PBEsol+D3 gives CaSrSeTe (space group R3m) (remark: without LO-TO splitting) a highest phonon wavenumber at q = 0 (without LO–TO splitting) of 213 cm^-1.

hybrid DFT (HSE06) predicts that LaCuAu2 (space group I4/mmm) has a lowest optical phonon frequency at Γ (imaginary shown as negative) of 49.29 cm^-1.

DFT (PBEsol) gives gurimite (Ba3V2O8) (+1.5% strain along [1-100], no Poisson relaxation) (remark: without LO-TO splitting) a highest phonon wavenumber at q = 0 (without LO–TO splitting) of 858 cm^-1.

HISS gives Zr2Co2NiPd (space group C2/m) (remark: without LO-TO splitting) a highest phonon wavenumber at q = 0 (without LO–TO splitting) of 347 cm^-1.

DFT (PBEsol) gives GaB2As3 (space group P3m1) (remark: doubtful) a κ_L,c(300 K) of 31.47 W/m·K.

rSCAN predicts that RbAgTe (space group P-6m2) (lattice parameters set to CsAgTe values) has a calculated energy band gap of 0.58 eV.

DFT (r2SCAN) predicts that β-WP2 (+2% biaxial strain in (100), no Poisson relaxation) (remark: without LO-TO splitting) has a highest phonon wavenumber at q = 0 (without LO–TO splitting) of 511 cm^-1. In experiments on unstrained WP2 (Cmc21), the highest zone-centre phonon is 550 cm⁻¹ (single crystal, Raman scattering).

rMS-RPBEl gives Sb4Se3 (space group R-3m) a mean density of states in a window of roughly ±0.4 eV centred on E_F of 0.118 states/eV per atom.